Simulation summary

V (Im3̄m), under uniaxial strain of +0.5% in the [001] direction by PBE => density of states within about 0.2 eV of the Fermi level 1.800 states/eV per atom, mean Fermi velocity 3.888 10⁵ m/s, Drude plasma energy (mean over directions) 8.041 eV, Drude plasma energy (in the basal plane) 8.060 eV, Drude plasma energy (along c) 8.002 eV, resistivity times mean free path, ρλ (mean over directions) 3.510 10⁻¹⁶ Ω m² [measured: unstrained V (Im-3m): plasma energy 5.29 eV (from infrared Drude fit, optical)]
TaSiC₂ (P4̄m2) by r²SCAN => density of states within about 0.2 eV of the Fermi level 0.216 states/eV per atom
AlB2-type NbB₂ (P6/mmm) by LDA => density of states within about 0.2 eV of the Fermi level 0.333 states/eV per atom, mean Fermi velocity 8.296 10⁵ m/s
AgCu₂Sb (P6̄m2) by LDA (VWN) => density of states within about 0.2 eV of the Fermi level 0.461 states/eV per atom, mean Fermi velocity 8.518 10⁵ m/s
A15 V3Si (Pm-3n) by PBE+SOC => density of states within about 0.2 eV of the Fermi level 1.508 states/eV per atom
β-tin Si (I41/amd) by SCC-DFTB (tight binding) => density of states within about 0.2 eV of the Fermi level 0.405 states/eV per atom, mean Fermi velocity 10.81 10⁵ m/s, energy relative to the diamond structure 410.9 meV/atom
MoAg (Pmma) by PBE => density of states within about 0.2 eV of the Fermi level 0.870 states/eV per atom, mean Fermi velocity 3.659 10⁵ m/s
MoCu (P4/mmm) by PBEsol => density of states within about 0.2 eV of the Fermi level 0.654 states/eV per atom, mean Fermi velocity 5.702 10⁵ m/s, Drude plasma energy (mean over directions) 7.649 eV, Drude plasma energy (in the basal plane) 8.774 eV, Drude plasma energy (along c) 4.641 eV, resistivity times mean free path, ρλ (mean over directions) 5.983 10⁻¹⁶ Ω m²
B1 ScS, at 2 GPa by LDA => density of states within about 0.2 eV of the Fermi level 0.469 states/eV per atom, mean Fermi velocity 7.968 10⁵ m/s
Al₄PN₃ (R3m) by PBEsol => density of states within about 0.2 eV of the Fermi level 0.138 states/eV per atom, shear modulus (Hill average) 66.03 GPa, Young's modulus (Hill average) 172.4 GPa, elastic constant C11 246.5 GPa, elastic constant C12 74.98 GPa, elastic constant C13 91.41 GPa
RuMo₃N₄ (P6̄m2) by PBE => density of states within about 0.2 eV of the Fermi level 0.530 states/eV per atom
4H-Ag, at 2.5 GPa by r²SCAN => density of states within about 0.2 eV of the Fermi level 0.262 states/eV per atom, mean Fermi velocity 14.24 10⁵ m/s, Drude plasma energy (mean over directions) 9.215 eV, Drude plasma energy (in the basal plane) 9.171 eV, Drude plasma energy (along c) 9.302 eV, resistivity times mean free path, ρλ (mean over directions) 8.527 10⁻¹⁶ Ω m² [measured: Ag (Fm-3m) at ambient pressure: plasma energy 9.1 eV (Drude model parameter), plasma energy 9.2 eV (Drude plasma energy), plasma energy 9.2 eV (optical constants)]
SrCu2Si2 (I4/mmm) by WC => density of states within about 0.2 eV of the Fermi level 0.320 states/eV per atom
C15 LaPt2 (Fd-3m) by PBE => density of states within about 0.2 eV of the Fermi level 0.390 states/eV per atom
NbIr (P4/mmm) by optB88-vdW => density of states within about 0.2 eV of the Fermi level 0.827 states/eV per atom, mean Fermi velocity 6.169 10⁵ m/s, Drude plasma energy (mean over directions) 7.750 eV, Drude plasma energy (in the basal plane) 7.807 eV, Drude plasma energy (along c) 7.636 eV, resistivity times mean free path, ρλ (mean over directions) 5.830 10⁻¹⁶ Ω m²
fluorite-type LaH₂, (001) in-plane biaxial strain of +0.5% by PBE => density of states within about 0.2 eV of the Fermi level 0.328 states/eV per atom, mean Fermi velocity 4.951 10⁵ m/s, energy relative to the unstrained cell 0.173 meV/atom, mean in-plane stress, positive in tension 0.446 GPa
CaGa2 (R-3m), on the lattice of CaSi2 by AM05 => density of states within about 0.2 eV of the Fermi level 0.758 states/eV per atom, mean Fermi velocity 5.411 10⁵ m/s
beta-Sn (I41/amd), -1% biaxial strain in the (001) plane by PBE+D3(BJ) => density of states within about 0.2 eV of the Fermi level 0.462 states/eV per atom, mean Fermi velocity 12.89 10⁵ m/s, energy relative to the unstrained cell 2.178 meV/atom, mean in-plane stress, positive in tension -1.303 GPa
CdSe (Fm-3m) by r²SCAN (remark: doubtful) => density of states within about 0.2 eV of the Fermi level 0.063 states/eV per atom
rock salt HfN, (110) in-plane biaxial strain of -2.4% by r²SCAN => density of states within about 0.2 eV of the Fermi level 0.282 states/eV per atom, mean Fermi velocity 11.29 10⁵ m/s, Drude plasma energy (mean over directions) 9.468 eV, resistivity times mean free path, ρλ (mean over directions) 6.517 10⁻¹⁶ Ω m², energy relative to the unstrained cell 23.34 meV/atom, mean in-plane stress, positive in tension -14.09 GPa [measured: HfN (Fm-3m): plasma energy 8.01 eV (film, 295 K, Drude-Lorentz fit to published optical spectra)]
TaWMoRu (F4̄3m) by PBE => density of states within about 0.2 eV of the Fermi level 0.757 states/eV per atom, mean Fermi velocity 4.012 10⁵ m/s
AuPdIn (F-43m) by PBEsol => density of states within about 0.2 eV of the Fermi level 0.437 states/eV per atom, mean Fermi velocity 9.646 10⁵ m/s, elastic constant C11 102.4 GPa, elastic constant C12 117.3 GPa, elastic constant C44 -13.91 GPa, Drude plasma energy (mean over directions) 7.478 eV
TaVC₂ (R3m) by r²SCAN => density of states within about 0.2 eV of the Fermi level 0.498 states/eV per atom, mean Fermi velocity 3.748 10⁵ m/s
Pd₃Pb (Pm3̄m) by r²SCAN (remark: doubtful: the average over energy may be far from the value at the Fermi level itself, and can even change the other way) => density of states within about 0.2 eV of the Fermi level 0.334 states/eV per atom